Calculated properties

GeBiSb3Te7 (space group P3m1), -1.2% biaxial strain in the (0001) plane / rev-vdW-DF2 / a 4.274 Å / cell length c 24.06 Å / density 6.718 g/cc / average nearest-neighbour interatomic distance 3.031 Å / shortest Sb–neighbor distance in the first coordination shell 3.014 Å / maximum distance from Sb to its first-shell neighbors 3.187 Å
rhombohedral GeTe / MACE-MPA-0 (machine-learned potential) / V/N 28.6 Å³/atom; vs experiment: GeTe (Fm-3m): volume 26.81 Å³/atom (diffraction)
ordered SnS<sub>0.75</sub>Se<sub>1.25</sub> (space group P3m1) / LDA / ΔH<sub>f</sub> -0.26 eV atom⁻¹
Al<sub>2</sub>GaScN<sub>4</sub> (space group P-42m), +2.25% shear strain between [001] and [100] / PBE0 / calculated E<sub>gap</sub> 5.01 eV
wurtzite AlAs / PET-OMAD-S (machine-learned potential) / ΔH<sub>f</sub> -0.43 eV atom⁻¹; vs experiment: AlAs (zincblende, F-43m): formation enthalpy -116.3 kJ/mol (300 K)
AuCu<sub>2</sub>Ag (space group P3m1) / PBEsol / a 2.753 Å / cell length c 8.727 Å / density 12.52 g/cc / average nearest-neighbour interatomic distance 2.587 Å / shortest Ag–neighbor distance in the first coordination shell 2.690 Å / maximum distance from Ag to its first-shell neighbors 2.941 Å
rutile HfO<sub>2</sub> / HSE06 / calculated E<sub>gap</sub> 5.55 eV; vs experiment: HfO2 (phase not stated): band gap 6.0 eV (gate dielectric)
Ti<sub>2</sub>CaSrO<sub>6</sub> (space group I-42m) / PET-OMat-S (machine-learned potential) / V/N 11.9 Å³/atom
ordered Hf<sub>0.5</sub>Ti<sub>0.5</sub>Si<sub>2</sub> (space group Amm2), -1.5% biaxial strain in the (001) plane / PET-OMat-S (machine-learned potential) / V/N 15.1 Å³/atom
GaB<sub>2</sub>Sb<sub>2</sub>P (space group Amm2) / rVV10 / ΔH<sub>f</sub> 0.44 eV atom⁻¹
InRu<sub>6</sub>La<sub>2</sub>Si<sub>3</sub> (space group Pmm2) / MACE-MPA-0 (machine-learned potential) (remark: doubtful: it relaxed to a cell whose proportions differ from the given one's by over 8%; without LO-TO splitting) / top zone-centre optical mode 375 cm⁻¹
Ni<sub>6</sub>FeMn (space group P4/mmm) / PBE / V/N 11.3 Å³/atom
Bi<sub>2</sub>Cs<sub>3</sub> (space group C2/c), -1% uniaxial strain along [100] / PBEsol / D(E) averaged from about 0.2 eV below to about 0.2 eV above E<sub>F</sub> 1.165 states/eV per atom / strain energy per atom 0.194 meV/atom / uniaxial tensile stress (negative in compression) -0.105 GPa
YAlO3 (space group R32), at 6 GPa / PBEsol / volume change -3.114 %
HfSSe, two-dimensional crystal / PBEsol / average nearest-neighbour interatomic distance 2.568 Å / out-of-plane distance between the outermost atoms 3.011 Å / a 3.648 Å / ⟨d⟩ from the Hf site to its 6 NNs 2.591 Å
Ga<sub>3</sub>SbPAs (space group P3m1) / PBE / density 4.880 g/cc / average nearest-neighbour interatomic distance 2.474 Å / a 4.120 Å / cell length c 10.11 Å / ⟨d⟩ from the Ga site to its 4 NNs 2.527 Å
Sn<sub>2</sub>Pd<sub>3</sub>Ni<sub>3</sub> (space group Pm) / PET-OMat-S (machine-learned potential) / V/N 14.8 Å³/atom
AuPd<sub>6</sub>Al (space group P4/mmm) / SevenNet-0 (machine-learned potential) (remark: without LO-TO splitting) / top zone-centre optical mode 189 cm⁻¹
sphalerite-type ZnTe / PBEsol / calculated smallest valence-to-conduction band gap at the same k-point 1.407 eV; vs experiment: band gap 2.25 eV (zinc blende)
ordered Ti<sub>0.5</sub>Zr<sub>0.5</sub>N (space group P-6m2) / PBE / D(E) averaged from about 0.2 eV below to about 0.2 eV above E<sub>F</sub> 0.295 states/eV per atom / Fermi velocity averaged over the Fermi surface 4.775 10⁵ m/s
NbAs (space group Fm-3m) / PBE / V/N 18.5 Å³/atom; vs experiment: NbAs (I41md): volume 17.39 Å³/atom (diffraction)
A-La<sub>2</sub>O<sub>3</sub> / PBEsol / a 3.905 Å / cell length c 6.036 Å / density 6.789 g/cc / average nearest-neighbour interatomic distance 2.418 Å / shortest O–neighbor distance in the first coordination shell 2.348 Å / maximum distance from O to its first-shell neighbors 2.697 Å; vs experiment: a = 3.935, c = 6.128 Å, density 6.565 g/cm³ (hexagonal)
SbB<sub>2</sub>N<sub>3</sub> (space group P6<sub>3</sub>/mmc) / r²SCAN+rVV10 / D(E) averaged from about 0.4 eV below to about 0.4 eV above E<sub>F</sub> 0.411 states/eV per atom
Al<sub>2</sub>Cu<sub>2</sub>Pt (space group R3m) / SevenNet-l3i5 (machine-learned potential) / Hill shear modulus 48.42 GPa / Young's modulus E in the Hill approximation 131.1 GPa / stiffness matrix element C11 218.6 GPa / stiffness matrix element C12 129.8 GPa / stiffness matrix element C13 101.0 GPa / stiffness matrix element C33 244.0 GPa
SrAsFeReO<sub>6</sub> (space group R3) / PBE / V/N 13.3 Å³/atom
ordered Hf<sub>0.5</sub>Zr<sub>0.5</sub>S<sub>2</sub> (space group Pmmn) / PBE / V/N 20.6 Å³/atom
ordered Sn<sub>0.5</sub>Si<sub>0.5</sub>O<sub>2</sub> (space group Cmmm), -4.5% biaxial strain in the (100) plane / PBEsol / V/N 9.3 Å³/atom
WMo3Te8 (space group Pmm2) / GLLB-SC / calculated E<sub>gap</sub> 1.13 eV
Na<sub>5</sub>RbS<sub>6</sub> (space group Amm2), +1.5% biaxial strain in the (010) plane / WC / m<sub>e</sub>* 0.38 m_0
Co3Ni4Fe (space group P2/m) / EAM (force field) / Hill shear modulus 69.22 GPa / Young's modulus E in the Hill approximation 183.0 GPa / Hill-averaged Poisson ratio 0.322 / longitudinal sound speed in the polycrystalline material 5.482 km s⁻¹ / polycrystalline transverse sound velocity 2.810 km s⁻¹ / elastic Debye temperature θ<sub>D</sub> 420.5 K
Na2BiSbO4 (space group P1) / RPBE+D3 / calculated E<sub>gap</sub> 1.33 eV
BiZn<sub>2</sub>Br (space group P3m1) / LDA / D(E) averaged from about 0.2 eV below to about 0.2 eV above E<sub>F</sub> 0.183 states/eV per atom / Fermi velocity averaged over the Fermi surface 4.531 10⁵ m/s